Simulation summary

DFT-LDA run on IIn₂P [P-6m2, #187] finished: volume per atom = 34.7 Å³ per atom
r2SCAN+D3(BJ) run on ordered MoS₀.₂₅Se₁.₇₅ [P3m1, #156], -2% biaxial strain parallel to (0001) finished: volume per atom = 19.5 Å³ per atom
DFT-LDA run on MgLaYO4 [I4mm], at 6 GPa finished: volume per atom = 11.9 Å³ per atom
DFT (PBEsol) run on titanium niobium vanadium nitride Ti₂NbVN₄ [C2/m, #12], -0.8% biaxial strain parallel to (100) finished: volume per atom = 9.3 Å³ per atom
PBE+U run on Y2FeO4 [Pbca] finished: volume per atom = 13.3 Å³ per atom
DFT (PBEsol) run on rutile SnO2 [P42/mnm], -1.2% biaxial strain in the (110) plane finished: volume per atom = 11.9 Å³ per atom [experimental value: unstrained SnO2 (P42/mnm): volume = 11.91 Å³/atom (diffraction)]
DFT (PBEsol) run on FeCoB2 [Pmn21], +1% biaxial strain in the (001) plane finished: volume per atom = 7.8 Å³ per atom
PET-OMAD-S (machine-learned potential) run on intermetallic NiCu₂Zn [P4/mmm, #123], P = 4 GPa finished: volume per atom = 11.1 Å³ per atom [experimental value: NiCu2Zn (P4/mmm) at ambient pressure: volume = 12.01 Å³/atom (diffraction)]
DFT-LDA run on C₃Si₃Sn₂Ta₂ [R3m, #160] finished: volume per atom = 15.1 Å³ per atom
DFT (PBEsol) run on sinoite (N₂OSi₂), -1.2% biaxial strain parallel to (010) finished: volume per atom = 11.8 Å³ per atom [experimental value: unstrained N2OSi2 (Cmc21): volume = 11.82 Å³/atom (diffraction)]
PET-OMat-S (machine-learned potential) run on Cd₃SSeTe [P3m1, #156] finished: volume per atom = 30.6 Å³ per atom
PET-OMAD-S (machine-learned potential) run on MnP-type GePd [Pnma, #62] finished: volume per atom = 15.8 Å³ per atom [experimental value: volume = 15.75 Å³/atom (diffraction)]
rev-vdW-DF2 run on tantalum vanadium oxide TaVO₅ [I4mm, #107], P = 8 GPa finished: volume per atom = 16.1 Å³ per atom [experimental value: TaVO5 (Pnma) at ambient pressure: volume = 16.19 Å³/atom (diffraction)]
DFT (PBEsol) run on intermetallic NiCu₉ [P-6m2, #187], uniaxial strain ∥ [11-20]: +1% finished: volume per atom = 11.3 Å³ per atom
rev-vdW-DF2 run on Ge₂S₅SbSc [P3m1, #156], +2% biaxial strain parallel to (0001) finished: volume per atom = 21.9 Å³ per atom
r2SCAN meta-GGA run on Mg [Im-3m, #229] finished: volume per atom = 22.4 Å³ per atom [experimental value: Mg (P63/mmc): volume = 23.79 Å³/atom (diffraction)]
DFT (PBEsol) run on CGe₃Si₄ [Amm2, #38], uniaxial strain ∥ [010]: -1.6% finished: volume per atom = 18.1 Å³ per atom
PET-OMAD-S+D3(BJ) (machine-learned potential) run on O₂Si [P4₁2₁2, #92], P = 5 GPa finished: volume per atom = 11.2 Å³ per atom [experimental value: O2Si (P41212) at ambient pressure: volume = 14.11 Å³/atom (10 K, diffraction)]
DFT (PBE) run on Pb2HfTiO6 [Amm2] finished: volume per atom = 13.8 Å³ per atom
SevenNet-0 (machine-learned potential) run on lanthanum lutetium aluminum oxide LaLuAl₂O₆ [P4/mmm, #123] finished: volume per atom = 10.5 Å³ per atom
DFT (PBEsol) run on AlAsGa₂P₄ [P-4m2, #115] finished: volume per atom = 21.3 Å³ per atom
PET-OMat-S (machine-learned potential) run on titanium chromium nitride TiCr₃N₂ [Imm2, #44] (remark: doubtful: it relaxed to a cell whose proportions differ from the given one's by over 8%) finished: volume per atom = 10.5 Å³ per atom
DFT (PBEsol) run on intermetallic Co₃PtNi₈ [C2/m, #12] finished: volume per atom = 10.9 Å³ per atom
PET-MAD-S 1.6 (machine-learned potential) run on SiGe [R-3m], +1% biaxial strain in the (0001) plane finished: volume per atom = 21.7 Å³ per atom
r2SCAN meta-GGA run on gallium antimonide GaSb finished: volume per atom = 28.7 Å³ per atom
AM05 run on CdClHgSb [P3m1, #156] finished: volume per atom = 34.1 Å³ per atom
r2SCAN meta-GGA run on ordered Sc₀.₅Ga₀.₅N [R-3m, #166] finished: volume per atom = 10.4 Å³ per atom
DFT (PBE) run on In₈SSeTe₆ [Cmm2, #35], uniaxial strain ∥ [010]: +1.5% finished: volume per atom = 32.9 Å³ per atom
DFT (PBE) run on ordered Ga₀.₂₅Al₀.₇₅N [Pm, #6], uniaxial strain ∥ [100]: -3% finished: volume per atom = 10.7 Å³ per atom
PBE+D3(BJ) run on ordered MoS₁.₇₅Se₀.₂₅ [Cm, #8], +1.6% biaxial strain parallel to (100) finished: volume per atom = 18.0 Å³ per atom
PET-OMat-S (machine-learned potential) run on ordered InP₀.₇₅As₀.₂₅ [Amm2, #38] finished: volume per atom = 27.2 Å³ per atom
DFT (PBEsol) run on Sr2ZrTiO6 [Amm2] finished: volume per atom = 13.2 Å³ per atom